Computed values

tetragonal Nb3C2 (space group P4/mbm)
functional: LAK
electronic DOS in a window of about ±0.4 eV centered on the Fermi energy: 0.433 states/eV per atom

monoclinic ScO2 (space group C2/m), substitutional P on the O site (next to 4 Sc), on 1 of 16 sublattice sites
functional: GW (G0W0 from r2SCAN)
calculated largest energy gap near the Fermi level: 2.213 eV
calculated HOMO-LUMO energy gap ΔEHL: 2.213 eV

orthorhombic CaZn2GaAl (space group Imm2), (100) face, 6.1-Å-thick slab
functional: HSE06 hybrid DFT
electronic DOS in a window of about ±0.2 eV centered on the Fermi energy: 0.468 states/eV per atom

tetragonal ordered FeGa0.5Al0.5 (space group P4/mmm), neutral Al vacancy, pure-element reservoirs, 32-atom supercell
functional: r2SCAN meta-GGA
remark: doubtful: it includes the strain energy of another functional's geometry
defect formation energy: 0.7 eV

tetragonal Sr2Ag2NiO2Se2 (space group I4/mmm), (100) face, 5.9-Å-thick slab
functional: HISS
remark: doubtful: it includes the strain energy of another functional's geometry
surface energy: 1.0 J m⁻²

wurtzite-derived MgGeN2, substitutional Si on the N site (site 2 of 2), on 1 of 16 sublattice sites
functional: optB88-vdW
remark: doubtful: it includes the strain energy of another functional's geometry
substitutional energy: 4.8 eV

Bi4Si3O12 (space group I-43d)
functional: PBE0
calculated largest energy gap near the Fermi level: 6.046 eV
calculated HOMO-LUMO energy gap ΔEHL: 6.046 eV
experiment: optical gap = 4.35 eV (single crystal, transmission cut-off wavelength)

cubic TaRhCuGa (space group F-43m), (110) face, 6.5-Å-thick slab
functional: r2SCAN meta-GGA
surface energy: 2.0 J m⁻²

monoclinic Ge4S2SeTe (space group Cc), substitutional I on the Te site, on 1 of 4 sublattice sites
functional: HSE06 hybrid DFT
remark: doubtful: it includes the strain energy of another functional's geometry
substitutional energy: 0.9 eV

β-PbO2 (space group P42/mnm), substitutional Se on the O site, on 1 of 16 sublattice sites
functional: HSE12
calculated largest energy gap near the Fermi level: 0.464 eV
calculated HOMO-LUMO energy gap ΔEHL: 0.464 eV
experiment: undoped PbO2 (β, P42/mnm): optical gap = 1.7 eV

AuInSn (space group F-43m), neutral He interstitial, 24-atom cell, from the pure elements
functional: LAK
remark: doubtful: it includes the strain energy of another functional's geometry
defect formation energy: 0.5 eV

TaS2, substitutional N on the S site in a sheet, dopant: N, 7.14%
functional: r2SCAN meta-GGA
vertical height h between the lowest and highest atoms: 3.178 Å
⟨dNN⟩ (dopant site, 3-fold coordination): 1.996 Å
change in the in-plane area per atom: -0.190 %